Simulation summary

DyRe4Al8 (I4/mmm) was studied in DFT (r2SCAN), where its atomic volume equals 15.9 Å³/atom.
When V4O9 (Pnma) is measured, the volume is 11.76 Å³/atom (diffraction). V4O9 (C2/c) was studied in r2SCAN+U, where its atomic volume equals 15.3 Å³/atom.
Al12Ba3S20 (P2_1) was studied in DFT (r2SCAN), where its atomic volume equals 23.2 Å³/atom.
Within DFT (r2SCAN), Fe4Si (R-3m) is found to have an atomic volume of 11.4 Å³/atom.
TiAlRbO4 (P2_1/m) was studied in r2SCAN+rVV10, where its atomic volume equals 12.9 Å³/atom.
Within DFT (r2SCAN), Rh2ScSb (I4/mmm) is found to have an atomic volume of 16.4 Å³/atom.
Within DFT (r2SCAN), Ga5Ni4Co3 (Pmm2) is found to have an atomic volume of 11.8 Å³/atom.
Within hybrid DFT (HSE06), ordered In0.25Ga1.75O3 (P-1) is found to have an atomic volume of 10.9 Å³/atom.